Compound, Space group, experiment, Functional, Volume per atom [Å^3/atom]
Ni5As, Cmmm, -, r²SCAN, 11.0
Sc4PdCu2In, R-3m, -, r²SCAN, 18.6
CsTlPuTe3, P21/m, -, r2SCAN+rVV10, 39.6
Ti12RhAl3, P4/mmm, -, r²SCAN, 16.4
CsPdCl3, Ibam, -, r2SCAN+rVV10, 29.8
Na3SiTe3, P21/c, volume 30.87 Å³/atom (diffraction), r2SCAN+rVV10, 30.4
Cs4PoSe, P4/mmm, -, r2SCAN+rVV10, 54.6
K2SrPbF8, P2/m, -, r²SCAN, 16.3